Computed values

Within r2SCAN+rVV10, NaF<sub>2</sub> (space group Pnnm) is found to have an average volume per atom of 13.1 Å³/atom.

Within r2SCAN+rVV10, RbTaMoSe2S2 (space group Pmm2) is found to have a formation enthalpy of -1.17 eV/atom.

Within r2SCANh, TlGa<sub>19</sub>As<sub>20</sub> (space group I-4) is found to have a calculated energy band gap of 1.33 eV.

Mg2MoO5 (space group C2/m) was studied in DFT-HSE06, where its calculated minimum direct band gap equals 4.36 eV.

YGa (space group Cmcm) was studied in DFT-r2SCAN, where its crystal density equals 5.51 g/cm^3, its energy above the convex hull of competing phases equals -34 meV/atom, its E<sub>coh</sub> per atom equals 4.24 eV/atom and its electronic density of states at the Fermi level N(E<sub>F</sub>) equals 0.53 per eV per atom.

Within r2SCAN+rVV10, InGa<sub>3</sub>Sb<sub>4</sub> (space group P-43m) is found to have a crystal density of 5.61 g/cm^3, an energy above the convex hull of competing phases of 15 meV/atom and an E<sub>coh</sub> per atom of 3.04 eV/atom.

Within HSE06 with spin-orbit coupling where it matters, averaged at 300 K, over all directions, AgMg<sub>2</sub>AlTe<sub>4</sub> (space group I-42m) is found to have a ⟨m<sub>h</sub>*⟩ (HSE06) of 0.83 mₑ.

V<sub>5</sub>O<sub>12</sub> (space group P-1) was studied in r2SCAN+U, where its largest atomic magnetic moment equals 0.70 μ_B, its μ<sub>0M</sub> equals 0.00 T and its ferromagnetic stabilization energy relative to the lowest competing magnetic order equals -2 meV per magnetic atom.

PbO (lead(II) oxide) (space group P4/n) was studied in HSE06+D3, where its calculated minimum direct band gap equals 2.70 eV, its calculated band gap with SOC equals 2.26 eV, its crystal density equals 8.85 g/cm^3 and its energy above the convex hull of competing phases equals 37 meV/atom. In experiments on PbO (P4/nmm), the smallest direct gap is 2.84 eV (300 K, optical absorption). In experiments on PbO (red, tetragonal (litharge), P4/nmm), the density is 9.35 g/cm³ (303 K, X-ray). In experiments on PbO (α-PbO litharge, tetragonal, P4/nmm), the band gap is 1.92 eV.

AlB<sub>3</sub>C<sub>3</sub> (space group R-3c) was studied in r2SCAN, harmonic, where its lowest Γ-point optical phonon frequency (r2SCAN, negative if imaginary) equals 122 cm-1, its highest optical phonon frequency at the Gamma point calculated with r2SCAN without LO/TO splitting equals 1227 cm-1, its softest cell-doubling zone-boundary phonon in r2SCAN (imaginary frequencies given as negative) equals 89 cm-1, its largest imaginary phonon frequency (r2SCAN, given as negative, 0 if none) equals 0 cm-1, its maximum phonon wavenumber at the r2SCAN level equals 1327 cm-1 and its ⟨ω<sub>ph</sub>⟩ (r2SCAN) equals 699 cm-1.

the GdFeSc<sub>30</sub>Te<sub>16</sub>Se<sub>32</sub> (001) surface (space group Fmm2) was studied in r2SCAN+rVV10, where its surface formation energy equals 0.70 J m-2.

CsBiO3 (space group Fd-3m) was studied in r2SCAN+rVV10, where its formation enthalpy equals -1.25 eV/atom.